Within DFT (PBEsol), Ag$_6$GaSn (Pmm2) is found to have a longest distance from Sn to its first shell of neighbours of 2.958 Å.

Within PET-MAD-S 1.6 (machine-learned potential), MgN$_2$Sn (R3m) (+3% biaxial strain in the (11-20) plane) is found to have a volume of 14.7 Å³/atom.

Within PET-OMAD-S (machine-learned potential), MoN$_2$Ta (P$\bar{6}$m2) (remark: without LO-TO splitting) is found to have a top optical phonon of 576 cm-1.

C$_2$Nb$_2$TaW (P3m1) (-3% biaxial strain in the (0001) plane) was studied in vdW-DF, where its density of states within about 0.4 eV of the Fermi level equals 0.398 states/eV per atom.

Within MACE-MPA-0 (machine-learned potential), AsNb$_2$Si (P6$_3$/mmc) is found to have a shear modulus (Hill average) of 78.13 GPa, a Young's modulus (Hill average) of 200.1 GPa, an elastic constant C11 of 215.0 GPa, an elastic constant C12 of 89.74 GPa, an elastic constant C13 of 134.7 GPa and an elastic constant C33 of 234.9 GPa.

Within DFT-LDA, HfS$_2$Se$_2$Ta (P3m1) (on the lattice of TaMoS2Se2) is found to have a density of states within about 0.2 eV of the Fermi level of 0.551 states/eV per atom.

Within DFT (PBEsol), SeTe$_{11}$ (C2) (-1% biaxial strain in the (001) plane) is found to have a lattice constant a of 14.80 Å, a lattice constant b of 8.681 Å, a lattice constant c of 5.845 Å, a density of 6.561 g/cm³, a mean distance to the nearest neighbour of 2.837 Å and a shortest distance from Te to its first shell of neighbours of 2.694 Å.

Within DFT (PBEsol), ordered Sn$_{0.5}$Ge$_{0.25}$Si$_{0.25}$O$_2$ (Cmmm) (+1.5% uniaxial strain along [010]) is found to have a volume of 10.5 Å³/atom.

Within DFT (PBE), MgO (-1.5% uniaxial strain along [110]) is found to have a lowest optical phonon at the zone centre (negative if imaginary) of 354.5 cm⁻¹, a mean electronic relative permittivity of 3.151 and a long-wavelength refractive index (mean over directions) of 1.775. In the lab, unstrained MgO (Fm-3m) shows an electronic permittivity of 2.95 (square of refractive index) and a refractive index of 1.7 (infrared material).

Ba$_2$FeO$_6$V (Pmm2) (-4.5% biaxial strain in the (100) plane, other dimensions held) was studied in DFT (PBEsol), where its mean distance to the nearest neighbour equals 2.038 Å, its shortest distance from V to its first shell of neighbours equals 1.849 Å and its longest distance from V to its first shell of neighbours equals 1.923 Å.

Within DFT-LDA, AgCuLi$_2$S$_2$ (P$\bar{6}$m2) is found to have a calculated smallest direct gap of 0.150 eV.

Within DFT (PBEsol), cubic O$_3$W (remark: without LO-TO splitting) is found to have a top optical phonon of 579 cm-1.

Si2GeO6 (C222) (-2% biaxial strain in the (100) plane) was studied in PBE+D3(BJ), where its mean electron mass equals 0.54 m_e.

O$_2$Si (I4$_1$/amd) was studied in DFT (PBEsol), where its volume equals 8.8 Å³/atom. Experiment gives O2Si (P3221) a volume of 12.54 Å³/atom (diffraction).

Within DFT (PBEsol), ZrN (Fm-3m) (on the lattice of InN) is found to have an elastic constant C44 of 117.3 GPa. Experiment gives unstrained ZrN (Fm-3m) a C44 of 138 GPa (295 K, neutron scattering).

Within LAK, Al$_2$LuO$_6$Y (P4/mmm) (at 4.5 GPa) is found to have a mean electron mass of 0.48 m_e.

Within rev-vdW-DF2, MoS$_2$Se$_2$Ta (P$\bar{6}$m2) (+2.4% biaxial strain in the (0001) plane) is found to have a volume of 20.8 Å³/atom.

A two-dimensional crystal of ordered W$_{0.5}$Mo$_{0.5}$S$_2$ (+3% uniaxial strain in its plane, at right angles to a shortest lattice vector) was studied in HSE06@PBE, where its electron affinity equals 3.80 eV.

β-NaFeO2-type MgN$_2$Si (+1% biaxial strain in the (010) plane, other dimensions held) was studied in DFT (PBE), where its mean electron mass equals 0.34 m_e.

Within DFT (PBEsol), NbO$_4$V (Pmn2$_1$) (+0.75% uniaxial strain along [010]) is found to have a longest distance from Nb to its first shell of neighbours of 2.164 Å and a mean transverse strain of -0.303 %.

zinc-blende HfC (F-43m) (-1.5% uniaxial strain along [001]) was studied in DFT (PBE), where its volume equals 16.1 Å³/atom.

Within DFT (PBEsol), C$_5$NbTa$_2$W$_2$ (R$\bar{3}$m) (-1.5% biaxial strain in the (0001) plane) (remark: doubtful) is found to have a density of states within about 0.2 eV of the Fermi level of 0.332 states/eV per atom.

AlGa$_4$Ni (I4/mcm) was studied in DFT (PBE), where its lattice constant a equals 6.297 Å and its lattice constant c equals 9.784 Å.

Within DFT (PBE), Co$_7$Sn$_4$ (P$\bar{6}$m2) is found to have a volume of 14.7 Å³/atom.

Within DFT (PBEsol), PdSi$_4$TiZr$_2$ (Pm) (+2.4% biaxial strain in the (010) plane) is found to have a volume of 16.5 Å³/atom.

Within DFT (PBEsol), NbO$_8$W$_3$ (Cmmm) (on the lattice of NbV3O8) is found to have a density of states within about 0.4 eV of the Fermi level of 0.358 states/eV per atom.

Within PET-MAD-S 1.6 (machine-learned potential), Rb2CaH4 (I4/mmm) (-3% biaxial strain in the (110) plane, other dimensions held) is found to have a lowest optical phonon at the zone centre (negative if imaginary) of 62.77 cm⁻¹.

Within r2SCAN meta-GGA, a two-dimensional crystal of InSbTe$_3$ (-3% biaxial strain in its plane) is found to have an electron affinity of 4.85 eV.

Within DFT (PBEsol), O$_3$TiZn (R$\bar{3}$) (on the lattice of CdTiO3) is found to have a lowest optical phonon at the zone centre (negative if imaginary) of -35.20 cm⁻¹, a mean electronic relative permittivity of 5.725, a long-wavelength refractive index (mean over directions) of 2.393 and a birefringence (extraordinary less ordinary index) of -0.289.

AsGa$_3$Sb$_2$ (P3m1) was studied in r2SCAN meta-GGA, where its volume equals 26.9 Å³/atom.

Ge$_6$Si$_5$Sn (C2) was studied in AM05, where its volume equals 22.6 Å³/atom.

GaN$_3$ScY (Pmmm) was studied in PET-MAD-S 1.6+D3(BJ) (machine-learned potential), where its bulk modulus equals 189 GPa.